Calculated properties

Formula, Space group, System, observed, Method, Remark, Result
As3Se2S, P-3m1, at 15 GPa, -, DFT-LDA, -, density of states N(E) averaged over approximately EF ± 0.2 eV 0.439 states/eV per atom
hexagonal PdMoGe, P-62m, +1.5% isotropic strain within the (10-10) plane, -, PET-OMat-S (machine-learned potential), -, strain energy 5.189 meV atom⁻¹; direction-averaged in-plane stress σip (positive for tension) 3.424 GPa
MgCdZn2O4, Amm2, -, -, GGA-PBE, -, volume 14.0 A^3/atom
rhombohedral GeSe, R3m, -, "GeSe (Pnma): formation enthalpy -50.3 kJ/mol, or -0.26066 eV/atom (298.15 K)", rev-vdW-DF2, -, heat of formation -0.26 eV per atom
monoclinic Nb2O4Se, C2/m, P = 6 GPa, -, TPSS, -, density of states N(E) averaged over approximately EF ± 0.2 eV 0.336 states/eV per atom
LaAlO3, I4/mcm, -1% uniaxial strain along [001], unstrained LaAlO3 (Pm-3m): volume 11.08 Å³/atom (diffraction), PET-MAD-S 1.6 (machine-learned potential), -, volume 10.7 A^3/atom
Ag2Li3F5, I4/mmm, -, -, GGA-PBEsol, -, a 2.938 Å; unit-cell edge length c 24.03 Å; ρ_calc 5.310 g/cm^3; mean distance to the closest neighbouring atom 2.042 Å; shortest bond length from Ag to its first coordination sphere 2.336 Å; longest Ag bond length in the first coordination shell 2.336 Å
cubic CuRbF3, Pm-3m, at the lattice parameters of RbMnF3, -, GGA-PBEsol, -, mean distance to the closest neighbouring atom 2.278 Å; ⟨d⟩ from the Cu site to its 6 NNs 2.104 Å
hexagonal Ru3ThSi2, P6/mmm, +3% biaxial (11-20) strain at constant perpendicular cell length, -, GGA-PBEsol, -, density of states N(E) averaged over approximately EF ± 0.2 eV 0.755 states/eV per atom; strain energy 41.77 meV atom⁻¹; direction-averaged in-plane stress σip (positive for tension) 12.73 GPa
PbCl2, -, ultrathin sheet, -, DFT-LDA, -, ionization potential 7.31 eV
tetragonal PbOS, P4/nmm, at the lattice parameters of MoOS, -, PBE+D3(BJ), -, mean distance to the closest neighbouring atom 2.383 Å; ⟨d⟩ from the Pb site to its 4 NNs 2.245 Å
hexagonal TaSi2, P6/mmm, -, "TaSi2 (C40, P6222): density 9140 kg/m³", GGA-PBEsol, -, ρ_calc 9.103 g/cm^3; mean distance to the closest neighbouring atom 2.554 Å; a 4.358 Å; unit-cell edge length c 2.630 Å; shortest interatomic distance involving Ta 2.630 Å
orthorhombic ordered Si0.125Ge0.875, Amm2, -, -, rev-vdW-DF2, -, volume 23.4 A^3/atom
monoclinic InScYN3, Cm, "+1.5% shear, axes [001] and [010]", -, GGA-PBEsol, -, harmonic average of the effective mass of holes over crystal directions 0.464 m_0; strain energy 1.042 meV atom⁻¹; tangential stress 1.745 GPa
orthorhombic Ta3As5, Pmmm, P = 8 GPa, -, GGA-PBEsol, -, volume 16.1 A^3/atom
trigonal Al3B5Sb8, P3m1, -, -, revPBE+D3(BJ), -, density of states N(E) averaged over approximately EF ± 0.4 eV 0.372 states/eV per atom
monoclinic Hf2SiN4, Cc, -, -, HSE06@PBE, -, calculated electronic band gap 3.56 eV
monoclinic PtWS4, P2/m, P = 1 GPa, -, r2SCAN+rVV10, -, longest W bond length in the first coordination shell 2.424 Å; volume change -2.502 %
alpha-PbO2-type SnO2, Pbcn, -, "a = 4.714, b = 5.727, c = 5.214 Å (powder, X-ray diffraction, on the paper's own axes)", GGA-PBEsol, doubtful, mean distance to the closest neighbouring atom 2.038 Å; unit-cell edge length c 5.240 Å; ⟨d⟩ from the Sn site to its 7 NNs 2.238 Å
MnFePtNi9, P4mm, -1% biaxial strain in the (110) plane, -, GGA-PBE, -, a 3.588 Å; unit-cell edge length c 10.67 Å; ρ_calc 10.09 g/cm^3; mean distance to the closest neighbouring atom 2.495 Å; shortest bond length from Fe to its first coordination sphere 2.477 Å; longest Fe bond length in the first coordination shell 2.559 Å
orthorhombic SnF2Br2, Cmmm, at the lattice parameters of TiF2Br2, -, DFT-LDA, -, calculated direct band gap 1.088 eV
rhombohedral Co3Fe3Si2, R3m, -4.5% isotropic strain within the (0001) plane, -, GGA-PBEsol, -, a 3.756 Å; unit-cell edge length c 19.98 Å; ρ_calc 8.174 g/cm^3; mean distance to the closest neighbouring atom 2.314 Å; shortest bond length from Si to its first coordination sphere 2.302 Å; longest Si bond length in the first coordination shell 2.534 Å
rhombohedral Bi2Se3, R-3m, P = 1.5 GPa, -, GFN1-xTB (tight binding), -, lowest Γ-point phonon frequency excluding acoustic modes (imaginary reported as negative) 47.57 1/cm
tetragonal TaMoN2, P4/mmm, -, -, GGA-PBE, -, volume 10.5 A^3/atom
LuCu2InO4, P-3m1, -, -, HSE, -, calculated direct band gap 2.690 eV
rhombohedral Si3C, R3m, -3% uniaxial strain parallel to [0001], -, GGA-PBEsol, "doubtful: the k-mesh, or the interpolation on it, may be too coarse; without LO-TO splitting", ω_max(Γ) 734 1/cm
trigonal Sn3S5Se, P3m1, -, -, PET-OMAD-S+D3(BJ) (machine-learned potential), -, volume 21.4 A^3/atom
hexagonal MoSeTe, P-6m2, -, -, DFT-LDA, -, CBM effective mass 0.70 m_0
tetragonal TaRuBa2O6, P4/mmm, -, -, LAK, -, density of states N(E) averaged over approximately EF ± 0.2 eV 0.207 states/eV per atom; spin polarization near the Fermi level -86.06 %; maximum local spin moment 0.745 Bohr magnetons
monoclinic Zn2CdTe3, Cm, "ordering with Cm symmetry, 50% of pairs unlike", -, GGA-PBEsol, -, calculated electronic band gap 0.79 eV
trigonal ordered Cd0.25Zn0.75S, P3m1, +2% isotropic strain within the (0001) plane, -, PW91, -, CBM effective mass 0.16 m_0
C15 TaV2, Fd-3m, -, volume 15.29 Å³/atom (diffraction), optB88-vdW, -, volume 15.1 A^3/atom